* Cu2 Ga1 O4 Sc1 (P-3m1, trigonal), +1.6% uniaxial strain along [0001]: DFT (PBEsol) strain-induced change in total energy 3.297 meV per atom, σ_uniaxial (tensile > 0) 5.721 GPa
* post-perovskite CaRuO3: SevenNet-0 (machine-learned potential) bulk modulus B 143 GPa
* Mo1 S2 Te2 W1, 2D sheet, +1% biaxial strain in its plane: DFT (PBEsol) (remark: doubtful) IP 5.07 eV
* Al3 N8 Nb3 (Pm, monoclinic): DFT (PBEsol) average distance from the Nb site to its first coordination shell 1.974 angstrom
* otavite (CdCO3) (R-3c), +4.5% biaxial strain in the (0001) plane: rVV10 harmonic average of the effective mass of holes over crystal directions 1.748 m0, strain-induced change in total energy 22.13 meV per atom, average in-plane stress (σxx + σyy)/2 (tensile > 0) 6.878 GPa
* Cs1 Lu1 O8 S2 (C2/m, monoclinic), +1% biaxial strain in the (100) plane: PBE+D3(BJ) cell volume per atom 18.6 A^3/atom
* Al8 La1 Mn4 (I4/mmm, tetragonal): DFT (PBEsol) net magnetic moment μ 0.65 μB per atom
* L12 Pt3Al, on the lattice of Pt3In: CHGNet 0.3.0 (machine-learned potential) min. optical phonon freq. at Γ (imag. as negative) 31.79 cm-1
* AuIn3 (P42/mnm): DFT (PBEsol) cell volume per atom 26.0 A^3/atom
* Co4 Fe7 Ni3 (Pm, monoclinic): DFT (PBEsol) cell volume per atom 10.8 A^3/atom
* C2 Si1 W1 (P3m1, trigonal), +0.75% biaxial strain in the (0001) plane: DFT (PBEsol) (remark: without LO-TO splitting) highest optical phonon frequency at Γ 762 cm-1
* Ru2IrNiSi8 (R3m): SevenNet-l3i5 (machine-learned potential) min. optical phonon freq. at Γ (imag. as negative) 51.10 cm-1
* Br1 Ni1 S1 (Pmmn, orthorhombic): LDA (VWN) calculated energy gap 0.00 eV
* ZrSi2O6 (C222): DFT (PBEsol) formation energy -2.95 eV per atom
* Co2 Ge1 Ni2 Si3 (Pm, monoclinic): PET-OMat-S (machine-learned potential) bulk modulus B 170 GPa
* Pt2Si (P63/mmc), at 6 GPa: DFT (PBE) calculated energy gap 0.00 eV
* ordered Hf0.5Ti0.5O2 (Cmmm, orthorhombic): DFT (PBE) formation energy -3.26 eV per atom; vs observed: Hf0.5Ti0.5O2 (orthorhombic alpha-PbO2 type, disordered, Pbcn): formation enthalpy = -3.513 eV/atom (powder, 298 K, oxide-melt solution calorimetry with tabulated oxide enthalpies)
* Ba1 Eu3 O4 (Pm-3m, cubic): r2SCAN meta-GGA largest atomic spin magnetic moment 6.708 μB
* Co3 Fe4 (R3, rhombohedral), at 10 GPa: LAK calculated energy gap 0.00 eV
* Cu3As (I-43d), -1.5% uniaxial strain along [001]: DFT-LDA cell volume per atom 13.0 A^3/atom; vs observed: unstrained Cu3As (I-43d): volume = 13.91 Å³/atom (diffraction)
* Hf1 N1 Ti1 (Pmn2_1, orthorhombic), -0.8% uniaxial strain along [010]: r2SCAN meta-GGA cell volume per atom 13.8 A^3/atom
* C1 Hf5 N4 (R-3m, rhombohedral), +0.75% biaxial strain in the (0001) plane: SevenNet-0 (machine-learned potential) strain-induced change in total energy 1.502 meV per atom, average in-plane stress (σxx + σyy)/2 (tensile > 0) 2.675 GPa
* Ni3 Pt1 Si2 Ti2 (Pm, monoclinic): DFT (PBE) ⟨dNN⟩ (Ti site, 8-fold coordination) 2.621 angstrom
* In4GaB3N8 (P3m1): PET-OMAD-S (machine-learned potential) (remark: without LO-TO splitting) highest optical phonon frequency at Γ 1210 cm-1